When PbSn4S5 in R-3m is calculated with DFT (PBEsol), the volume per atom is 24 Å³ per atom. When GeSi2 in I-4m2 is calculated with DFT-LDA, the volume per atom is 20 Å³ per atom. When CdHg3Tl4Cl4 in I-42m is calculated with DFT-LDA (remark: doubtful: it includes the strain energy of another functional's geometry), the formation energy from the elements is -0.6 eV atom⁻¹. When LaAuO2 in R-3m (under 12 GPa pressure) is calculated with TM, the volume per atom is 18 Å³ per atom. Experiment gives In0.5Ga0.5N (alloy, wurtzite, P63mc) a band gap of 1.75 eV (film, 295 K, optical absorption). When ordered In0.5Ga0.5N in P3m1 (uniaxial strain ∥ [0001]: -3%) is calculated with WC, the calculated electronic band gap is 0.5 eV. When NaSnI3 in Cmc21 is calculated with DFT-LDA, the volume per atom is 36 Å³ per atom. When VInF3 in Pm-3m (-1% biaxial strain in the (111) plane) is calculated with HSE06 hybrid DFT, the magnetization M is 0.0 μ_B/atom. When Nb3Au2 in I4/mmm is calculated with r2SCAN meta-GGA, the phonon-limited in-plane resistivity ρ_ab at room temperature is 26.50 micro-ohm cm, the phonon-induced electrical resistivity in the c direction at room temperature is 38.16 micro-ohm cm, the λ is 0.506 and the 300 K electron mean free path is 5.022 nm. We ran r2SCAN meta-GGA on LaLuAg2Cu2Zn6 in Imm2 (+1.6% biaxial strain in the (010) plane) and found that its calculated electronic band gap is 0.0 eV. We ran PBEsol+DMFT on TiCrNiAl in F-43m (uniaxial strain ∥ [001]: -2.4%) and found that its calculated electronic band gap is 0.0 eV. When NiPd3Si8 in Pm-3m is calculated with OFR2, the formation energy from the elements is -0.2 eV atom⁻¹. We ran DFT-LDA on AlBN2 in P3m1 and found that its volume per atom is 8 Å³ per atom.